Calculated properties

| formula | space group | case | observed | functional | remark | result |
|---|---|---|---|---|---|---|
| YSc2Al3N6 | P-3m1 | neutral Al-on-Y antisite, 48-atom cell | - | HSE | - | calculated largest spacing between adjacent energy levels near the Fermi level 1.280 eV; calculated energy gap between occupied and unoccupied states 1.280 eV |
| yttrium bismuth oxide Y$_3$BiO$_6$ | R-3 | indium substituting for yttrium, substitution level 1/12 | - | HSE | - | calculated largest spacing between adjacent energy levels near the Fermi level 3.662 eV; calculated energy gap between occupied and unoccupied states 3.662 eV |
| barium vanadium nitride Ba$_2$VN$_3$ | Cmcm | neutral barium-site vacancy, simulation box of 36 atoms | - | GGA-PBEsol | - | calculated largest spacing between adjacent energy levels near the Fermi level 1.014 eV; calculated energy gap between occupied and unoccupied states 0.000 eV |
| ordered Ga$_{0.4}$Al$_{0.6}$N | I-4m2 | tin substituting for aluminum (site 1 of 2), substitution level 1/15 | Ga0.4Al0.6N (alloy, P63mc): band gap = 5.0 eV (film, 10 K, band-edge photoluminescence peak) | r²SCAN+rVV10 | - | calculated largest spacing between adjacent energy levels near the Fermi level 2.982 eV; calculated energy gap between occupied and unoccupied states 0.000 eV |
| KAuSe2 | P4/mbm | neutral K vacancy, 32-atom cell | - | HSE | - | calculated largest spacing between adjacent energy levels near the Fermi level 1.591 eV; calculated energy gap between occupied and unoccupied states 0.000 eV |
| rhombohedral TiBaO$_3$ | - | lead substituting for titanium, substitution level 1/7 | undoped TiBaO3 (perovskite, P4mm): band gap = 3.3 eV (approximate) | WC | - | calculated largest spacing between adjacent energy levels near the Fermi level 2.206 eV; calculated energy gap between occupied and unoccupied states 2.206 eV |
| Hg2Zn2S3Se | Pm | As substituting for S (site 2 of 3), 1 in 12 | - | r²SCAN+SOC | - | calculated largest spacing between adjacent energy levels near the Fermi level 0.599 eV; calculated energy gap between occupied and unoccupied states 0.000 eV |
| Ga$_6$PAs$_3$Sb$_2$ | C222 | - | - | HSE | - | calculated largest spacing between adjacent energy levels near the Fermi level 0.982 eV; calculated energy gap between occupied and unoccupied states 0.982 eV |
| strontium calcium zinc arsenide SrCaZn$_2$As$_3$ | P-1 | neutral calcium-site vacancy, simulation box of 28 atoms | - | r²SCAN | - | calculated largest spacing between adjacent energy levels near the Fermi level 0.647 eV; calculated energy gap between occupied and unoccupied states 0.000 eV |
| calcium molybdenum oxide Ca$_2$MoO$_5$ | C2 | sodium substituting for calcium, substitution level 1/8 | - | optB88-vdW | doubtful | calculated largest spacing between adjacent energy levels near the Fermi level 2.135 eV |
| S | P2$_1$2$_1$2$_1$ | - | S (Fddd): band gap = 2.65 eV (direct) | DFT-LDA | - | calculated largest spacing between adjacent energy levels near the Fermi level 1.432 eV; calculated energy gap between occupied and unoccupied states 1.432 eV |
| ordered ZnS$_{0.25}$Se$_{0.5}$Te$_{0.25}$ | R3m | arsenic substituting for sulfur, substitution level 1/4 | - | HSE | - | calculated largest spacing between adjacent energy levels near the Fermi level 1.841 eV; calculated energy gap between occupied and unoccupied states 0.000 eV |
| InGa3Al3Sb7 | P1 | neutral O interstitial, 28-atom cell | - | GGA-PBEsol | - | calculated largest spacing between adjacent energy levels near the Fermi level 0.474 eV; calculated energy gap between occupied and unoccupied states 0.474 eV |
| ordered Ga$_{0.75}$Al$_{0.25}$N | R3m | carbon substituting for nitrogen (site 4 of 4), substitution level 1/16 | Ga0.75Al0.25N (alloy, P63mc): band gap = 3.95 eV (film, 106 nm, 300 K, spectroscopic ellipsometry) | ωB97X | - | calculated largest spacing between adjacent energy levels near the Fermi level 3.004 eV; calculated energy gap between occupied and unoccupied states 0.000 eV; net spin magnetization integrated over the cell 1 Bohr magnetons; highest spin moment of any atom 0.371 Bohr magnetons |
| gallium sulfide GaS | R-3m | iodine substituting for sulfur, substitution level 1/14 | GaS (3-layer polytype, R-3m): band gap = 2.55 eV (film, room-temperature photoluminescence) | HSE | - | calculated largest spacing between adjacent energy levels near the Fermi level 2.334 eV; calculated energy gap between occupied and unoccupied states 0.000 eV |
| Al$_5$GaP$_5$As | Pm | - | - | r²SCAN+D3(BJ)-ATM | - | calculated largest spacing between adjacent energy levels near the Fermi level 1.744 eV; calculated energy gap between occupied and unoccupied states 1.744 eV |
| CdBeGeO$_4$ | I-4 | - | - | HSE | - | calculated largest spacing between adjacent energy levels near the Fermi level 4.222 eV; calculated energy gap between occupied and unoccupied states 4.222 eV |
| Cu2In2S3Te | C2 | Ag substituting for Cu, 1 in 8 | - | GW (G0W0 from HSE06) | - | calculated largest spacing between adjacent energy levels near the Fermi level 0.775 eV; calculated energy gap between occupied and unoccupied states 0.775 eV |
| Mg3GeSi4N8 | C2 | neutral Si vacancy (site 1 of 3), 32-atom cell | - | GGA-PBEsol | doubtful | calculated largest spacing between adjacent energy levels near the Fermi level 0.485 eV |
| AlB$_2$P$_2$As | C2 | antimony substituting for phosphorus (next to 2 Al and 2 B), substitution level 1/12 | - | B1WC | - | calculated largest spacing between adjacent energy levels near the Fermi level 1.304 eV; calculated energy gap between occupied and unoccupied states 1.304 eV |
| ordered Cd$_{0.125}$Zn$_{0.875}$S | Pm | mercury substituting for zinc (site 4 of 7), substitution level 1/14 | - | DFT-LDA | - | calculated largest spacing between adjacent energy levels near the Fermi level 1.687 eV; calculated energy gap between occupied and unoccupied states 1.687 eV |
| pyrite-type CoPS | - | oxygen substituting for sulfur, substitution level 1/8 | undoped CoPS (pyrite-type derivative, tetragonal): band gap = 0.4 eV (298 K) | DD-RSH-CAM | - | calculated largest spacing between adjacent energy levels near the Fermi level 2.227 eV; calculated energy gap between occupied and unoccupied states 2.227 eV |
| cobalt aluminum chloride CoAlCl$_6$ | - | germanium substituting for cobalt in a sheet, substitution level 1/4 | - | r²SCAN+rVV10 | doubtful: the cells may be in different spin or electronic states, so their differences needn't come from the stated change | calculated largest spacing between adjacent energy levels near the Fermi level 0.925 eV; calculated energy gap between occupied and unoccupied states 0.000 eV |
| AgYSeTe | Cmm2 | neutral selenium-site vacancy, simulation box of 32 atoms | - | DD-PBE0 | - | calculated largest spacing between adjacent energy levels near the Fermi level 1.532 eV; calculated energy gap between occupied and unoccupied states 1.532 eV |
| Ba2SH2 | P-3m1 | As substituting for S, 1 in 6 | - | r²SCAN | - | calculated largest spacing between adjacent energy levels near the Fermi level 1.075 eV; calculated energy gap between occupied and unoccupied states 0.429 eV |
| titanium tin sulfide TiSnS$_4$ | P3m1 | - | - | HSE06+D3(BJ) | - | calculated largest spacing between adjacent energy levels near the Fermi level 1.187 eV; calculated energy gap between occupied and unoccupied states 1.187 eV |
| strontium nickel oxide Sr$_4$NiO$_6$ | R-3c | selenium substituting for oxygen, 8.33% Se doping | - | HSE | doubtful: the moment doesn't fit the electron count, so bands are partly filled on this k-mesh | calculated largest spacing between adjacent energy levels near the Fermi level 0.397 eV; calculated energy gap between occupied and unoccupied states 0.000 eV; net spin magnetization integrated over the cell 1 Bohr magnetons; highest spin moment of any atom 0.754 Bohr magnetons |
| mercury oxide HgO | P3$_2$21 | - | HgO (Pnma): band gap = 1.9 eV (powder) | HSE06+D3(BJ) | - | calculated largest spacing between adjacent energy levels near the Fermi level 2.689 eV; calculated energy gap between occupied and unoccupied states 2.689 eV |
| ordered In$_{0.4}$Al$_{0.6}$N | R3m | neutral aluminum-site vacancy (site 2 of 3), simulation box of 40 atoms | - | DFT-LDA | doubtful: the moment doesn't fit the electron count, so bands are partly filled on this k-mesh | calculated largest spacing between adjacent energy levels near the Fermi level 0.343 eV; calculated energy gap between occupied and unoccupied states 0.000 eV |
| MgZn7O8 | C2 | neutral Zn vacancy (site 2 of 4), 32-atom cell | - | HSE | - | calculated largest spacing between adjacent energy levels near the Fermi level 1.876 eV; calculated energy gap between occupied and unoccupied states 0.256 eV; net spin magnetization integrated over the cell 2 Bohr magnetons; highest spin moment of any atom 0.602 Bohr magnetons |
| ordered CsLi$_2$As$_{0.5}$Sb$_{0.5}$ | Pmm2 | neutral cesium-site vacancy (16-fold site), simulation box of 32 atoms | - | AM05 | - | calculated largest spacing between adjacent energy levels near the Fermi level 0.861 eV; calculated energy gap between occupied and unoccupied states 0.000 eV |
| Ga$_4$CdP$_4$S | Cm | germanium substituting for gallium (site 2 of 4), substitution level 1/12 | - | TASK | - | calculated largest spacing between adjacent energy levels near the Fermi level 2.136 eV; calculated energy gap between occupied and unoccupied states 0.000 eV |